DFT results

[r2SCAN meta-GGA] vacancy-ordered double perovskite Rb2WCl6 [Fm-3m]: atomic volume = 27 Å³/atom [measured: volume = 27.42 Å³/atom (293 K, diffraction)]